{"formula": "TaCo₆Al", "sg": "P6̄m2, hexagonal", "xc": "DFT-r2SCAN", "DOS within ~0.4 eV of E_F [states/eV per atom]": 0.962, "degree of spin polarisation around E_F [%]": -66.90, "maximum spin magnetic moment on a single atom [μB]": 1.363}
{"formula": "VW₂GeSi₅", "sg": "I4mm, tetragonal", "case": "Mo substitutional on vanadium, site fraction 1/4", "xc": "optB86b-vdW", "DOS within ~0.4 eV of E_F [states/eV per atom]": 0.247}
{"formula": "MgYCu₄", "sg": "F4̄3m, cubic", "case": "neutral Y-site vacancy, supercell of 24 atoms", "xc": "DFT-PBEsol", "DOS within ~0.4 eV of E_F [states/eV per atom]": 0.504}
{"formula": "CoPt₃Al₄", "sg": "R3, rhombohedral", "xc": "DFT-PBEsol", "DOS within ~0.4 eV of E_F [states/eV per atom]": 0.537, "G_VRH [GPa]": 70.77, "Hill Young's modulus E_H [GPa]": 189.3, "highest Gamma-point phonon wavenumber of the calculated cell [1/cm]": 372.5, "energy relative to the composition-weighted average of PtAl and CoAl in their P213 forms [meV/atom]": 25.68, "Poisson's ratio from the Hill-averaged bulk and shear moduli": 0.337}
{"formula": "Mg₅Ag₂Zn", "sg": "Pbam, orthorhombic", "case": "Li substitutional on Zn, site fraction 1/4", "xc": "DFT-HSE06", "DOS within ~0.4 eV of E_F [states/eV per atom]": 0.255}
{"formula": "Ba₄RhO", "sg": "P2/m, monoclinic", "case": "neutral Rh self-interstitial, supercell of 24 atoms", "xc": "DFT-HSE06", "DOS within ~0.4 eV of E_F [states/eV per atom]": 0.489}
{"formula": "Ti₂STe₃", "sg": "Pm, monoclinic", "xc": "MS-PBEl", "DOS within ~0.4 eV of E_F [states/eV per atom]": 0.410}
{"formula": "Sn₄S₃Se₂Te₃", "sg": "P3m1, trigonal", "case": "neutral S-on-Sn antisite (site 2 of 4), supercell of 36 atoms", "xc": "vdW-DF", "DOS within ~0.4 eV of E_F [states/eV per atom]": 0.221}
{"formula": "LaAg₄Zn", "sg": "F4̄3m, cubic", "case": "Au substitutional on Ag, site fraction 1/16", "xc": "r2SCAN+rVV10", "DOS within ~0.4 eV of E_F [states/eV per atom]": 0.441}
{"formula": "Ca2Cu3ZnGe4", "sg": "P-4m2", "case": "neutral Ca vacancy, 30-atom cell", "xc": "DFT-PBEsol", "DOS within ~0.4 eV of E_F [states/eV per atom]": 0.356}
{"formula": "SrCaAuSi₃", "sg": "Fmmm, orthorhombic", "case": "Ag substitutional on Au, site fraction 1/4", "xc": "DFT-r2SCAN", "DOS within ~0.4 eV of E_F [states/eV per atom]": 0.190}
{"formula": "TiMoReS₆", "case": "freestanding sheet", "xc": "optB88-vdW", "DOS within ~0.4 eV of E_F [states/eV per atom]": 0.184}
{"formula": "Pt₂PdTe₆", "sg": "P3̄1m, trigonal", "xc": "rVV10", "DOS within ~0.4 eV of E_F [states/eV per atom]": 0.426}
{"formula": "D03 Fe₃Ge", "xc": "TASK", "DOS within ~0.4 eV of E_F [states/eV per atom]": 0.690, "degree of spin polarisation around E_F [%]": -54.38, "maximum spin magnetic moment on a single atom [μB]": 2.671, "experimental value": "Fe3Ge (Pm-3m): ordered moment = 2.2 μB (for Fe, by magnetisation measurements)"}
{"formula": "CaCu2O3", "sg": "Pmmn", "case": "Ga substituting for Cu, 1 in 16", "xc": "DFT-HSE06", "DOS within ~0.4 eV of E_F [states/eV per atom]": 0.193}
{"formula": "V₄AuAlC₂", "sg": "P6̄m2, hexagonal", "case": "neutral Al-site vacancy, supercell of 32 atoms", "xc": "DFT-r2SCAN", "DOS within ~0.4 eV of E_F [states/eV per atom]": 0.602}
{"formula": "Zr₃PtNi₂Zn₃", "sg": "P31m, trigonal", "case": "neutral Zn-on-Ni antisite, supercell of 27 atoms", "xc": "SOGGA", "DOS within ~0.4 eV of E_F [states/eV per atom]": 0.716}
{"formula": "Ta₃Nb₄N₇", "sg": "Amm2, orthorhombic", "case": "C substitutional on N (site 1 of 7), dopant: C, 14.3%", "xc": "r2SCAN+SOC", "DOS within ~0.4 eV of E_F [states/eV per atom]": 0.259}
{"formula": "Ti₄InSnC₂", "sg": "P6̄m2, hexagonal", "case": "Mg substitutional on In, site fraction 1/4", "xc": "DFT-HSE06", "DOS within ~0.4 eV of E_F [states/eV per atom]": 0.307}
{"formula": "MoRu₂Ni", "sg": "P4/mmm, tetragonal", "case": "Co substitutional on Ru, site fraction 1/16", "xc": "DFT-PBEsol", "DOS within ~0.4 eV of E_F [states/eV per atom]": 0.839, "degree of spin polarisation around E_F [%]": 0.14, "net magnetic moment of the simulation cell (spin only) [μB]": 1.548, "maximum spin magnetic moment on a single atom [μB]": 1.013}
{"formula": "Nb₂Rh₉Zn", "sg": "P4/mmm, tetragonal", "case": "Ti substitutional on Nb, dopant: Ti, 12.5%", "xc": "DFT-HSE06", "DOS within ~0.4 eV of E_F [states/eV per atom]": 0.515}
{"formula": "Fe3Se4", "sg": "R-3", "case": "Ni substituting for Fe, 1 in 12", "xc": "BEEF-vdW", "DOS within ~0.4 eV of E_F [states/eV per atom]": 0.670, "degree of spin polarisation around E_F [%]": -9.21, "net magnetic moment of the simulation cell (spin only) [μB]": 17.89, "maximum spin magnetic moment on a single atom [μB]": 1.861}
{"formula": "BaRh₂Zn₂", "sg": "I4/mmm, tetragonal", "case": "neutral Rh self-interstitial, supercell of 25 atoms", "xc": "optPBE-vdW", "DOS within ~0.4 eV of E_F [states/eV per atom]": 0.528}
{"formula": "FePd2Au", "sg": "P4/mmm", "case": "neutral Fe vacancy, 32-atom cell", "xc": "DFT-r2SCAN", "DOS within ~0.4 eV of E_F [states/eV per atom]": 0.576, "degree of spin polarisation around E_F [%]": -54.61, "net magnetic moment of the simulation cell (spin only) [μB]": 27.63, "maximum spin magnetic moment on a single atom [μB]": 3.378}
{"formula": "TiNi₄Al₅", "sg": "P4/mmm, tetragonal", "case": "Ag substitutional on Ni (site 2 of 2), site fraction 1/16", "xc": "DFT-HSE06", "DOS within ~0.4 eV of E_F [states/eV per atom]": 0.343}
{"formula": "TaNbC₂", "sg": "P1̄, triclinic", "case": "neutral C-site vacancy (site 2 of 5), supercell of 32 atoms", "xc": "HSE03", "DOS within ~0.4 eV of E_F [states/eV per atom]": 0.307}
{"formula": "MgScIr₄Ga₂", "sg": "P4/mmm, tetragonal", "xc": "TM", "DOS within ~0.4 eV of E_F [states/eV per atom]": 0.192}
{"formula": "La₃Ir₇Pd₂", "sg": "C2/m, monoclinic", "case": "Pt substitutional on Ir (6-fold site), site fraction 1/21", "xc": "r2SCAN+D3(BJ)+SOC", "DOS within ~0.4 eV of E_F [states/eV per atom]": 0.732}
{"formula": "Au₄Sn₃", "sg": "I4̄3d, cubic", "xc": "DFT-r2SCAN", "DOS within ~0.4 eV of E_F [states/eV per atom]": 0.346}
{"formula": "corundum-type Ti₂O₃", "sg": "R3̄c, rhombohedral", "xc": "OFR2", "DOS within ~0.4 eV of E_F [states/eV per atom]": 0.566}
{"formula": "Cu₇GaAl₄", "sg": "P1̄, triclinic", "case": "neutral Al-site vacancy (next to 3 Al, 8 Cu and 1 Ga), supercell of 24 atoms", "xc": "r2SCAN+D3(BJ)-ATM", "remark": "doubtful", "DOS within ~0.4 eV of E_F [states/eV per atom]": 0.232}
{"formula": "Ba2Pd4ZnIn3", "sg": "C222", "xc": "DFT-HSE06", "DOS within ~0.4 eV of E_F [states/eV per atom]": 0.436}